Simulation summary

## ScZr3O in Pm-3m, #221
r²SCAN results
B_0: 120 GPa

## laurionite (lead hydroxide chloride)
r²SCAN results
B_0: 33 GPa

## Y2GeTe4 in C2/m
r²SCAN+rVV10 results
B_0: 38 GPa

## Pd3C in R-3c, #167
r²SCAN results
B_0: 175 GPa

## ScMn4Al8 in I4/mmm, #139
r²SCAN results
B_0: 99 GPa

## gamma-tin(IV) nitride
r²SCAN+rVV10 results
B_0: 192 GPa
experimental value: bulk modulus 158 GPa (powder, high-pressure X-ray diffraction in argon)

## Pd4Cu3 in C2/m, #12
r²SCAN results
B_0: 174 GPa

## Nb3Au2 in I4/mmm, #139
r²SCAN results
B_0: 187 GPa

## Hf4C3Sb in P63/mmc, #194
r²SCAN results
B_0: 189 GPa

## SnGeO4 in P3121, #152
r²SCAN results
B_0: 25 GPa

## ScInF6 in R-3
r²SCAN results
B_0: 13 GPa

## Sc2Mg2Hf in I4/mmm, #139
r²SCAN results
B_0: 57 GPa

## Sr4(CN2)N2 in Pnma, #62
r²SCAN results
B_0: 51 GPa

## Ir3Ge7 in Im-3m
PBEsol results
B_0: 163 GPa

## Sc2C (discandium carbide) in P-3m1, #164
r²SCAN+D4 results
B_0: 84 GPa

## TbAgOS in P4/nmm, #129
r²SCAN results
B_0: 90 GPa

## NaSc3Se4 in R-3m, #166
r²SCAN results
B_0: 61 GPa

## La3SbTe3 in P21/m
r²SCAN+rVV10 results
B_0: 31 GPa

## Mg2Nb2VO8 in C2/c, #15
r²SCAN+U results
B_0: 151 GPa

## Mg3CdS4 in P-43m, #215
r²SCAN results
B_0: 60 GPa

## Y5GaTe4 in I4/m, #87
r²SCAN+rVV10 results
B_0: 64 GPa

## D024 ZrPt3 in P63/mmc
r²SCAN results
B_0: 241 GPa

## Ag2In2Te3Se in C2, #5
r²SCAN results
B_0: 43 GPa

## CaIr3B2 in P6/mmm, #191
r²SCAN results
B_0: 245 GPa